crystal	symmetry	system	functional	calculated band gap [eV]	lab value
BaSrTi₂O₆	P4/mmm	at 1.5 GPa	HSEsol	3.1	Ba0.5Sr0.5TiO3 (alloy, Pm-3m): optical gap 3.05 eV (film, spin-coated at 5500 rpm on Si(100), annealed 850 C, reflectance Tauc plot)
Fe2PAs	P-6m2	-	DFT-PBE	0.0	-
Hf2ZrS3Se3	-	sheet, +2% uniaxial strain along a shortest lattice vector, other dimensions held	HSE06@PBE	1.7	-
Au2Na	Fd-3m	on the lattice of Au2Bi	DFT-PBEsol	0.0	-
ordered Sc₀.₅Ga₀.₅N	P-3m1	on the lattice of ScAlN2	DFT (LDA)	0.3	-
Pb₂SnNb₃O₉	P-3m1	+1% uniaxial strain along [11-20]	DFT-PBEsol	0.0	-
WMo3S5Se3	Pm	-	PBE0@PBE	1.9	-
TiTaC₂	R-3m	+3% biaxial strain in the (0001) plane	LAK	0.0	-
O3-type NaCrS2	R-3m	-	DFT-HSE06	2.5	-
WTaSe₃Te	P3m1	-	TPSS	0.0	-
Pb₂ZnCl₆	I4/mmm	-	r²SCAN+rVV10	2.6	-
Hf₂Zr₂SnS₁₀	P-3m1	+1.5% biaxial strain in the (0001) plane	r²SCAN+rVV10	1.1	-
SnGeSeTe	Pmn21	+3% biaxial strain in the (010) plane	PBE0	1.5	-
Ba₃In₂O₆	I4/mmm	-1.6% biaxial strain in the (100) plane	DFT-r2SCAN	1.4	unstrained Ba3In2O6 (tetragonal, I4/mmm): band gap 2.8 eV (powder)
TiSiN₂O	P2₁	+4.5% biaxial strain in the (001) plane	DFT-PBE	2.3	-
HfZrTi₂W₈	P3m1	-	DFT-PBEsol	0.0	-